r2SCAN+D4 run on TbPO4 (space group I41/amd) finished: highest zone-centre mode frequency (LO/TO splitting included) = 1189 cm^-1
vdW-DF-cx run on rhombohedral bismuth selenide finished: bulk modulus K = 38 GPa [experiment: bulk modulus = 53 GPa (rhombohedral tetradymite, 300 K, high-pressure powder XRD)]
r2SCANh run on Rb2Zn3(SeO3)4 (space group P2_1/c) finished: heat of formation = -1.33 eV/atom
HSE06 run on rhombohedral antimony triiodide finished: calculated smallest direct band-gap energy Eg,dir = 3.07 eV [experiment: band gap = 2.3 eV]
r2SCAN+rVV10, corrected for spin-orbit coupling run on LiSn2As2 (space group R-3m) finished: heat of formation = -0.30 eV/atom
AM05 run on B1 lead selenide (remark: without LO-TO splitting) finished: highest optical phonon frequency at Γ = 43 cm^-1 [experiment: zone-centre TO phonon = 44 cm⁻¹ (300 K)]
HSE06+D3 run on scheelite hafnium germanate finished: bulk modulus K = 249 GPa [experiment: bulk modulus = 242 GPa (high-pressure angle-dispersive powder X-ray diffraction)]
revPBE run on LuCo3 (space group R-3m) finished: heat of formation = -0.20 eV/atom